Calculated properties

Ti3Cu5Al2 (P4/mmm, tetragonal)
functional: EAM (force field)
cell volume per atom: 15 Å³ per atom

IrRu5 (Cmmm, orthorhombic), at 3 GPa
functional: DFT-r2SCAN
cell volume per atom: 14 Å³ per atom

CoTaMo4 (Cmmm, orthorhombic)
functional: PET-OMat-S (machine-learned potential)
cell volume per atom: 15 Å³ per atom

Ba2Y2O5 (P21/c, monoclinic)
functional: SevenNet-l3i5 (machine-learned potential)
remark: doubtful: the cell's symmetry or starting geometry may have kept it from a lower structure
cell volume per atom: 26 Å³ per atom

rock-salt InP (Fm-3m), -0.5% biaxial strain in the (001) plane
functional: r²SCAN-L
cell volume per atom: 21 Å³ per atom
observed: unstrained InP (F-43m): volume 25.27 Å³/atom (diffraction)

Mn2Pd3Ni (C2/m, monoclinic), -0.8% uniaxial strain along [010]
functional: PET-OMat-S (machine-learned potential)
cell volume per atom: 14 Å³ per atom

ScNbF8 (Amm2, orthorhombic)
functional: SevenNet-0 (machine-learned potential)
cell volume per atom: 13 Å³ per atom

Ag2LiSbTe4 (I-42m, tetragonal)
functional: DFT-PBEsol
cell volume per atom: 32 Å³ per atom

Zn2SnSiAs4 (I-42m, tetragonal)
functional: PET-MAD-S 1.6 (machine-learned potential)
cell volume per atom: 23 Å³ per atom

InAlN2 (C2/m, monoclinic)
functional: PET-OMAD-S (machine-learned potential)
cell volume per atom: 11 Å³ per atom

Ni2BC (P-1, triclinic)
functional: DFT-PBEsol
cell volume per atom: 8 Å³ per atom

CsB3S5 (P1, triclinic), +1.5% uniaxial strain along [100]
functional: DFT-r2SCAN
cell volume per atom: 24 Å³ per atom

LaYLu2O6 (P4/mmm, tetragonal)
functional: DFT-r2SCAN
cell volume per atom: 15 Å³ per atom

La4GeSi3 (Pmm2, orthorhombic), -0.75% biaxial strain in the (001) plane
functional: HISS
cell volume per atom: 26 Å³ per atom

BaAl2Ga2O7 (P63/m, hexagonal), at 1.5 GPa
functional: DFT-PBEsol
cell volume per atom: 12 Å³ per atom

Cs4Au2AsSb (Amm2, orthorhombic)
functional: DFT-r2SCAN
cell volume per atom: 40 Å³ per atom

YHf4Mn5 (P4/mmm)
functional: DFT-PBEsol
cell volume per atom: 16 Å³ per atom

NbFe2Co8 (C2/m)
functional: DFT-PBEsol
cell volume per atom: 11 Å³ per atom

RaCaScBiO6 (F-43m)
functional: LAK
cell volume per atom: 15 Å³ per atom

NbSn2S6 (C2/m), +3% uniaxial strain along [001]
functional: rev-vdW-DF2
cell volume per atom: 23 Å³ per atom

Pt2Al (Pmma), -3% biaxial strain in the (100) plane
functional: DFT-PBEsol
cell volume per atom: 14 Å³ per atom

KCO2H (Cmcm, orthorhombic), +2% biaxial strain in the (100) plane
functional: DFT-PBEsol
cell volume per atom: 14 Å³ per atom

NiGe4 (P3121)
functional: SevenNet-l3i5 (machine-learned potential)
cell volume per atom: 17 Å³ per atom

Sn3Ge2Si3 (P3m1)
functional: DFT-r2SCAN
cell volume per atom: 26 Å³ per atom